DFT results

AgIn2 (space group Fm-3m) was studied in r2SCAN, where its density of states within about 0.2 eV of the Fermi level equals 0.349 states/eV per atom and its mean Fermi velocity equals 13.03 10⁵ m/s. Within revPBE, cubic CdRh$_{2}$O$_{4}$ (space group #227) is found to have a volume of 13 Å³ per atom. B1 zinc monoxide ((111)-plane biaxial strain: -2%) was studied in PBE, where its energy relative to the unstrained cell equals 8.065 meV/atom and its mean in-plane stress, positive in tension equals -6.250 GPa. tetragonal YInN$_{2}$ (space group #123) was studied in r2SCAN, where its volume equals 14 Å³ per atom. tetragonal BaSr$_{2}$Sn$_{3}$O$_{9}$ (space group #123) ((001)-plane biaxial strain: -1.6%) was studied in PBEsol, where its hole mass (harmonic mean over directions) equals 1.358 m_e, its energy relative to the unstrained cell equals 8.130 meV/atom and its mean in-plane stress, positive in tension equals -5.879 GPa. Within PBEsol, orthorhombic SrPbRu$_{2}$O$_{6}$ (space group #38) is found to have a longest distance from Ru to its first shell of neighbours of 2.043 Å. rhombohedral Cd$_{2}$Cu$_{3}$S$_{3}$Se$_{2}$ (space group #160) was studied in MACE-MPA-0 (machine-learned potential), where its bulk modulus equals 57 GPa. Within PBEsol, a nanosheet of SnNb$_{2}$Se$_{6}$ (constrained to the SnNb$_{2}$S$_{6}$ lattice) is found to have a mean distance to the nearest neighbour of 2.593 Å, a height between the outermost atoms of 4.187 Å and a mean distance from the Se site to its first shell of neighbours of 2.829 Å. Within optB88-vdW, Cr2Bi (space group I4/mmm) (remark: doubtful) is found to have a density of states within about 0.2 eV of the Fermi level of 1.155 states/eV per atom and a mean Fermi velocity of 3.137 10⁵ m/s. Within r2SCAN+rVV10, In2TeSe (space group R3m) is found to have a hole mass (harmonic mean over directions) of 0.155 m_e. Within PET-MAD-S 1.6 (machine-learned potential), Hf2ZrTiN4 (space group Cmmm) (at 4 GPa) is found to have a volume of 11 Å³ per atom. Within PBEsol, rutile tellurium(IV) oxide is found to have a formation energy of -0.9 eV per atom. Measurements on TeO2 (P41212) find a formation enthalpy of -323.3 kJ/mol, or -1.117 eV/atom (298 K, Barin thermochemical tables). trigonal Cd$_{2}$ZnS$_{2}$Se (space group #156) was studied in PBE+D3(BJ), where its bulk modulus equals 57 GPa. Within PBEsol, CdPtF6 (space group R-3m) is found to have a calculated band gap of 2.4 eV. RhAl3 (space group P4/mmm) was studied in PBEsol (remark: without LO-TO splitting), where its highest zone-center phonon equals 314 cm⁻¹. Within PBE+D3, BiSbSeTe2 (space group R3m) is found to have an elastic constant C44 of 14.41 GPa. TaNbIr2 (space group P4/mmm) (+0.8% biaxial strain in the (001) plane) was studied in PBEsol, where its volume equals 16 Å³ per atom. trigonal Mg$_{3}$S$_{2}$Se (space group #156) was studied in PET-OMat-S (machine-learned potential), where its volume equals 24 Å³ per atom. Within Stillinger-Weber (force field), orthorhombic Cd$_{4}$S$_{3}$Se (space group #25) ((001)-plane biaxial strain: -0.8%) (remark: without LO-TO splitting) is found to have a highest zone-center phonon of 378 cm⁻¹. Pb2ZrTiO6 (space group I4mm) (-0.8% biaxial strain in the (001) plane) was studied in LDA (remark: doubtful), where its electron effective mass equals 0.78 electron masses. orthorhombic silicon(IV) oxide (space group #70) was studied in PBEsol, where its volume equals 14 Å³ per atom. In experiments on SiO2 (P3221), the volume is 13.03 Å³/atom (diffraction). Within PBE, rhombohedral Cd$_{5}$Zn$_{2}$SSe$_{6}$ (space group #160) ((10$\bar{1}$0)-plane biaxial strain: +4.5%) is found to have a hole mass (harmonic mean over directions) of 0.228 m_e. Fe5Pt3Ni2 (space group P4/mmm) (at 10 GPa) was studied in PBEsol, where its magnetic moment equals 1.5 μB per atom. Within SevenNet-0 (machine-learned potential), SrPb3 (space group Pm-3m) (-2% biaxial strain in the (001) plane) is found to have a volume of 32 Å³ per atom. Experiment gives unstrained SrPb3 (P4/mmm) a volume of 30.84 Å³/atom (diffraction).